First-principles data

formula  space group  case  functional  remark  result  experimental value
AuHf4C2N  R-3m  -  DFT (PBEsol)  -  incompressibility 212 GPa  -
Cr3GaMg2S8  R-3m  -  r2SCAN meta-GGA  -  theoretical density 3.31 g/cc; energy relative to the most stable decomposition products 28 meV per atom; energy of cohesion 4.05 eV per atom  -
Ti2ScN2  P-3m1  -  r2SCAN meta-GGA  -  formation energy per atom -1.63 eV per atom  -
Th2S3-type Ti2O3  Pnma  -  r²SCAN+rVV10  -  average volume per atom 8.9 Å³ per atom  Ti2O3 (R-3c): volume = 10.44 Å³/atom (diffraction)
double perovskite FeCa2SbO6  -  -  r²SCAN+U  -  maximum local moment m_max 4.02 Bohr magnetons; μ_0M 0.00 T; ferromagnetic stabilization energy relative to the lowest competing magnetic order -23 meV per magnetic atom  -
AuMgO2  Cmmm  -  r2SCAN meta-GGA  -  γ (most stable face and termination) 0.62 J m⁻²; work function Φ for the most stable facet and termination 6.22 eV  -
Ti6Ge5  Ibam  -  r2SCAN meta-GGA  -  net magnetization 0.00 μB per atom  -
LaGeSe3  P2_1/c  -  DD-r²SCANH with spin-orbit coupling  -  calculated energy band gap 2.46 eV  -
NiAs-type BiNi  -  (11-23) surface plane, treated as non-magnetic  r2SCAN meta-GGA  -  γ_surf 0.79 J m⁻²  -
Al3Co5  Cmmm  (221) surface plane  r2SCAN meta-GGA  -  vacuum work function 4.87 eV  -
Mg2BaS3  Immm  -  HSE06 hybrid DFT  -  calculated smallest direct gap 3.35 eV; calculated E_g (with SOC) 2.93 eV  -
SiSe  Pnma  (210) surface  HSE06, as a correction to r²SCAN+rVV10  about 0.4 eV less on a face of like energy  IP (HSE06) 5.11 eV; hybrid-functional (HSE06) electron affinity at the most stable facet 4.69 eV  -
RuTi8La7Sb8O48  P312  (11-20) surface plane  r2SCAN meta-GGA  perhaps lowered by a distortion  γ_surf 1.52 J m⁻²  -
Ag(SO2)(AsF6)  P21/c  -  G0W0@r²SCAN  -  calculated smallest vertical QP gap minus fundamental QP gap (G₀W₀ without e–h interaction) 0.00 eV  -
Hf3O  R-3c  (20-25) surface plane  r2SCAN meta-GGA  -  γ_surf 2.30 J m⁻²  -
MoTaTi  C2/m  (310) surface plane  r²SCAN+rVV10  -  γ_surf 2.83 J m⁻²  -
AlInCu2SeS3  P1  -  r²SCAN+rVV10  -  formation energy per atom -0.75 eV per atom  -
Hf2GaC  P63/mmc  interstitial Co  r2SCAN meta-GGA  -  relaxation volume Ω_rel of an interstitial cobalt atom 5.4 Å^3; change in total magnetization of the cell upon insertion of one Co atom 1.56 Bohr magnetons  -
RbCuO  I4/mmm  (110) surface  r2SCAN meta-GGA  -  γ_surf 0.25 J m⁻²  -
GaIn3Sb4  I-42m  -  r2SCAN meta-GGA  -  electronic contribution to the dielectric constant from r2SCAN 16.14  -
Cu18MnSr17P18  P3m1  -  r2SCAN meta-GGA  -  average volume per atom 20.5 Å³ per atom  -
Ag2S  P2_12_12_1  -  r²SCAN+rVV10  -  incompressibility 87 GPa  -
Au3Ca5  I4/mcm  (105) surface plane  r2SCAN meta-GGA  perhaps lowered by a distortion  γ_surf 0.67 J m⁻²  -
alphaII-VO5P  -  -  r²SCAN+rVV10  -  average volume per atom 10.9 Å³ per atom  VO5P (Pnma): volume = 11.87 Å³/atom (diffraction)
TaTiSbO6  P-1  (001) surface plane  r2SCAN meta-GGA  -  γ_surf 0.52 J m⁻²  -
BaRh2Si9  C2/c  -  HSEsol  -  average volume per atom 16.8 Å³ per atom  -
FeAs2O6  P-31m  -  HSE06 hybrid DFT  -  calculated smallest direct gap 2.70 eV; theoretical density 5.49 g/cc; energy relative to the most stable decomposition products 14 meV per atom  -
Ga3RhY2  Cm  -  r²SCAN+rVV10  -  net magnetization 0.00 μB per atom  -
IrSr  Cmcm  -  r²SCAN+rVV10  -  formation energy per atom -0.27 eV per atom  -
MoNb  Cmmm  (010) surface plane, sites: 2  the study of adsorption in the RPA (on RPBE's orbitals and structures)  -  RPA energy of atop CO relative to its most stable non-atop site 0.40 eV  -
InMg2AgTe4  I-42m  -  r²SCAN+rVV10  -  ΔE for the lowest-energy site swap of two unlike atoms 0.23 eV  -
GdFeO3-type MnBiO3  -  (101) surface plane  r2SCAN meta-GGA  -  vacuum work function 3.68 eV  -